First-principles data

PBE0 run on Mg4SSe2Te in No. 115 finished: calculated smallest direct gap = 3.715 eV
DFT-PBEsol run on Sb2Se3 (diantimony triselenide) in No. 11 (remark: doubtful: the gap is so narrow that the bands may be crossed or inverted) finished: calculated smallest direct gap = 0.047 eV; vs measured: Sb2Se3 (phase not stated): smallest direct gap 1.17 eV (polycrystal, stoichiometric)
HISS run on Ga7P2As3Sb2 in No. 160 finished: calculated smallest direct gap = 0.724 eV, hole mass (harmonic mean over directions) = 0.194 m_e
HSE06+D3(BJ) run on Ga2SeS in No. 156, uniaxially strained by +1.5% along [1-100] finished: calculated smallest direct gap = 2.051 eV, energy relative to the unstrained cell = 1.618 meV/atom, uniaxial stress, positive in tension = 1.555 GPa
DFT-HSE06 run on Mg4CdS4Se in No. 119, -4.5% biaxial strain parallel to (110) finished: calculated smallest direct gap = 3.593 eV
DFT-PBEsol run on Zn3CdO4 in No. 115, uniaxially strained by +1% along [001] finished: calculated smallest direct gap = 0.170 eV; vs measured: Zn3CdO4 (alloy, P63mc): band gap 2.46 eV (film, near-band-edge luminescence)
DFT-HSE06 run on SrSiF6 (strontium silicofluoride) in No. 225 finished: calculated smallest direct gap = 9.323 eV
MS0 run on LuScV2O8 in I-4m2 finished: calculated smallest direct gap = 3.179 eV
DFT-HSE06 run on SnPb3O6 in No. 148 finished: calculated smallest direct gap = 2.457 eV
DFT-HSE06 run on SnCsSb in No. 160 finished: calculated smallest direct gap = 0.623 eV
r²SCANh run on AgYSe2 in No. 164 finished: calculated smallest direct gap = 2.230 eV
DFT-HSE06 run on RhLiNa2Cl6 in No. 146 finished: calculated smallest direct gap = 3.763 eV
DSH run on BiSI (bismuth thioiodide) in No. 12 finished: calculated smallest direct gap = 2.486 eV; vs measured: BiSI (Pnma): smallest direct gap 1.63 eV (room-temperature photoluminescence peak)
TM run on PtSeO4 in No. 82, keeping the PtSO4 lattice finished: calculated smallest direct gap = 1.606 eV
SG4 run on Ga2AlSbTe3 in Cm (remark: doubtful: the gap is so narrow that the bands may be crossed or inverted) finished: calculated smallest direct gap = 0.184 eV
optB88-vdW run on LiBa4B3N6 in Im-3m finished: calculated smallest direct gap = 2.611 eV
DD-RSH-CAM+SOC run on PbSn2SiO8 in No. 65 finished: calculated smallest direct gap = 3.180 eV
DD-r²SCANH run on GaAlSb2O8 in No. 3, +1% biaxial strain parallel to (001) finished: calculated smallest direct gap = 4.809 eV
LAK run on Li5Br4F in No. 166 finished: calculated smallest direct gap = 5.247 eV
DD-r²SCANH run on SnLiN in No. 186 finished: calculated smallest direct gap = 2.576 eV
r²SCAN+D3(BJ) run on TeAsCl in P63mc, +2.4% uniaxial strain along [1-100] finished: calculated smallest direct gap = 1.193 eV
B1WC run on AlGaZnS2O2 in No. 5 finished: calculated smallest direct gap = 2.819 eV
HSEsol run on SnIn5Sb3Te in No. 1, uniaxially strained by -3.6% along [010] (remark: doubtful: the gap is so narrow that the bands may be crossed or inverted) finished: calculated smallest direct gap = 0.186 eV
GW (G₀W₀@r²SCAN) run on CsRbGe2F6 in Pm finished: calculated smallest direct gap = 6.424 eV